With PBEsol, we obtain for GePbC₂ [P-4m2, No. 115] an electron band mass of 0.06 m₀.

Calculations on AgMo [Cmme, No. 67] with PBEsol yield a density of states within about 0.2 eV of the Fermi energy of 0.602 states/eV per atom and an average Fermi velocity of 5.627 10⁵ m/s.

Measurements on TaB2 (P6/mmm) find a shear modulus of 228 GPa (powder) and a Young's modulus of 550 GPa. With PBEsol, we obtain for AlB2-type TaB₂ [P6/mmm, No. 191] a density of states within about 0.4 eV of the Fermi energy of 0.319 states/eV per atom, a G_VRH of 213.2 GPa, a VRH Young's modulus of 523.3 GPa, an elastic stiffness c11 of 628.4 GPa, an elastic stiffness c12 of 147.4 GPa and an elastic stiffness c13 of 212.3 GPa.

As measured, unstrained GeTe (Fm-3m) has a volume of 27.27 Å³/atom (diffraction). Calculations on alpha-GeTe [R3m, No. 160] (-2% uniaxial strain parallel to [1-100]) with PBE yield a volume of 29 Å³ per atom.

Calculations on CuAl₅ [P2/m, No. 10] with r²SCAN yield a density of states within about 0.2 eV of the Fermi energy of 0.372 states/eV per atom, a direction-averaged ω_p of 9.469 eV and an orientationally averaged ρλ figure of merit of 7.014 10⁻¹⁶ Ω m².

As measured, unstrained YB2 (P6/mmm) has a band gap of 0 eV (metallic, no gap). With PBE+SOC, we obtain for YB₂ [P6/mmm, No. 191] (in the LuB₂ lattice) a theoretical VBM–CBM gap of 0.0 eV.

In the lab, unstrained Ti (P63/mmc) shows a resistivity of 48 μΩ cm (single crystal, along c, 273 K) and an electron–phonon coupling constant of 0.38 (by McMillan's formula, from Tc and Debye temperature, mu* = 0.13). In the lab, unstrained Ti (α, hexagonal close-packed, P63/mmc) shows a resistivity of 45.35 μΩ cm (single crystal, in the basal plane, 298 K). Calculations on α-Ti [P6₃/mmc, No. 194] (-3.6% (0001) biaxial strain) with PBEsol yield a lowest zone-centre optic mode frequency (negative when imaginary) of 112.2 cm⁻¹, an e-ph resistivity at room temperature (I ∥ ab) of 54.88 μΩ-cm, a phonon-limited electrical resistivity ρ_c at room temperature of 43.02 μΩ-cm, an e-ph coupling constant of 0.595 and a mean free path l_e of conduction electrons at room temperature of 2.735 nm.

In the lab, unstrained AlN (P63mc) shows a volume of 10.43 Å³/atom (diffraction). Calculations on w-AlN (+0.75% uniaxial strain parallel to [11-20]) with MEAM (force field) yield a volume of 10 Å³ per atom.

As measured, unstrained CsAu (Pm-3m) has an optical gap of 2.6 eV (optical absorption). Calculations on CsAu [Pm-3m, No. 221] (-2.4% (110) biaxial strain) with PBEsol yield a theoretical VBM–CBM gap of 0.7 eV.

Calculations on HfWAlC [P-6m2] with PBEsol yield an enthalpy of formation of -0.4 eV/atom.

Calculations on ordered CdS₀.₅Se₀.₅ [P-4m2, No. 115] (-2.4% (001) biaxial strain) with PBEsol yield an elastic stiffness c13 of 53.95 GPa, an elastic stiffness c33 of 80.92 GPa, an elastic stiffness c44 of 22.62 GPa, an energy relative to the unstrained structure of 4.664 meV/atom, a mean in-plane stress σ_∥ (positive = tensile) of -1.232 GPa and a Poisson's ratio (Hill) of 0.382.

Calculations on ordered Mg₀.₂₅Zn₀.₇₅F₂ [Immm, No. 71] with PBEsol yield a low-frequency dielectric constant of 7.